ordered AlSe0.5S0.5 (R3m) by r²SCAN+D3(BJ) → cell volume per atom 23.2 Å³ per atom
Al3PAs2 (Imm2) by MACE-MPA-0 (machine-learned potential) → θ_D^el 409.9 K
Bi2Se3 (Pnma), -2% equibiaxial strain in (100) by PBE+D3(BJ) → lattice parameter a 11.90 Å, b lattice parameter 4.038 Å, cell parameter along the c axis 11.20 Å, crystal density 8.081 g/cm^3, average nearest-neighbor distance 2.817 Å, shortest Bi–neighbor distance in the first coordination shell 2.785 Å; vs experimental value: Bi2Se3 (Pnma): a = 11.83, b = 4.09, c = 11.62 Å (diffraction, on the paper's own axes); unstrained Bi2Se3 (R-3m): density 7.27 g/cm³ (solid at its melting point)
LiPd (P-6m2), +3% equibiaxial strain in (10-10) by r2SCAN → D(E) averaged from about 0.2 eV below to about 0.2 eV above E_F 0.306 states/eV per atom, average v_F 7.794 10⁵ m/s, E_strain 9.392 meV atom⁻¹, half-trace of the in-plane stress tensor (compression negative) 3.653 GPa
ordered PtNiGe0.25Si1.75 (Pm) by PBEsol → formation energy -0.62 eV/atom
Al2PBr (R-3m), at 2 GPa by PBE → D(E) averaged from about 0.2 eV below to about 0.2 eV above E_F 0.431 states/eV per atom
LuCu6Al6 (Immm), +1.6% biaxial strain parallel to (001), zero out-of-plane strain by PET-OMat-S (machine-learned potential) → E_strain 5.774 meV atom⁻¹, half-trace of the in-plane stress tensor (compression negative) 3.856 GPa
Li2AgF3 (P6_3/mcm) by PET-MAD-S 1.6 (machine-learned potential) → bulk modulus B 65 GPa